DFT results

When Pb3Mg2S3Se2 (R3m) is calculated with DFT-HSE06, the calculated E_g^dir is 1.376 eV. When Sr4Rh4PbSi3 (I4mm) is calculated with PET-MAD-S 1.6 (machine-learned potential) (remark: doubtful: it relaxed to a cell whose proportions differ from the given one's by over 8%), the elastic constant C44 is 32.38 GPa, the VRH Poisson's ratio is 0.208, the polycrystalline longitudinal elastic wave velocity v_l is 3.823 km/s, the polycrystalline shear wave velocity is 2.322 km/s and the elastic Debye temperature θ_D is 265.1 K. We ran DFT-PBEsol on HgSn4S5 (R-3m) and found that its calculated E_gap is 0.0 eV. When Ag2Zn2AlGaS6 (P1) is calculated with DFT-HSE06, the calculated E_g^dir is 2.194 eV. When Ti2PtAu (Cmmm) is calculated with revTPSS, the electronic DOS in a window of about ±0.2 eV centered on the Fermi energy is 1.082 states/eV per atom and the ⟨v_F⟩ is 3.823 10⁵ m/s. When SbAsTe3 (C2/m) is calculated with DFT (LDA), the electronic DOS in a window of about ±0.4 eV centered on the Fermi energy is 0.177 states/eV per atom. When Pb3ZnSeTe3 (Pm) is calculated with DFT-PBEsol, the lowest ω_opt(Γ) (< 0 if imaginary) is 26.69 cm-1. When MgZrP2 (R-3m) is calculated with DFT (LDA) (remark: without LO-TO splitting), the highest optical phonon frequency at Γ is 334 cm-1. We ran PET-OMAD-S (machine-learned potential) on Zn2Sn2Sb3P (C2) and found that its ΔE_f is 0.0 eV per atom. We ran r2SCAN+rVV10 on Ti3ReNi2 (P4/mmm) and found that its electronic DOS in a window of about ±0.2 eV centered on the Fermi energy is 1.018 states/eV per atom. We ran DFT-PBEsol on Ca2SbI (R-3m) and found that its m_e* is 0.37 mₑ. We ran DFT-r2SCAN on Mn2Fe2Ni (I4mm) (uniaxial strain ∥ [001]: +1%, transverse dimensions constant) and found that its net magnetic moment μ is 2.8 Bohr magnetons per atom. We ran DFT-HSE06 on RbZn2BO3Cl2 (R32) and found that its calculated E_g^dir is 5.972 eV. We ran TASK on SrAg2SiTe4 (I222) and found that its m_e* is 0.36 mₑ. We ran DFT-PBEsol on 4H-zinc sulfide (+1% [11-20] uniaxial strain) and found that its V/N is 19 Å^3/atom. As measured, unstrained ZnS (4-layer polytype, P63mc) has a volume of 19.81 Å³/atom (diffraction). We ran DD-r2SCANH on Ba2MgO3 (Immm) and found that its calculated E_gap is 4.2 eV.